Computed values

Crystal	Symmetry	System	measured	Functional	Calculated band-gap energy [eV]
rutile SnO2	P42/mnm	-1.5% uniaxial strain along [001]	unstrained SnO2 (rutile, P42/mnm): band gap 3.8 eV (powder, UV-vis-NIR diffuse reflectance)	DFT-LDA	0.97
W₃MoSe₈	P6̄m2	(0001)-plane biaxial strain: +1%	-	HSE06@PBE	1.21
CsTlP₂S₆	Imm2	(100)-plane biaxial strain: -2.4%	-	PBE0@PBE	3.47
pseudobrookite-type MgTi₂O₅	-	at 9 GPa	MgTi2O5 (Cmcm) at ambient pressure: band gap 3.6 eV (298 K)	r2SCAN meta-GGA	3.36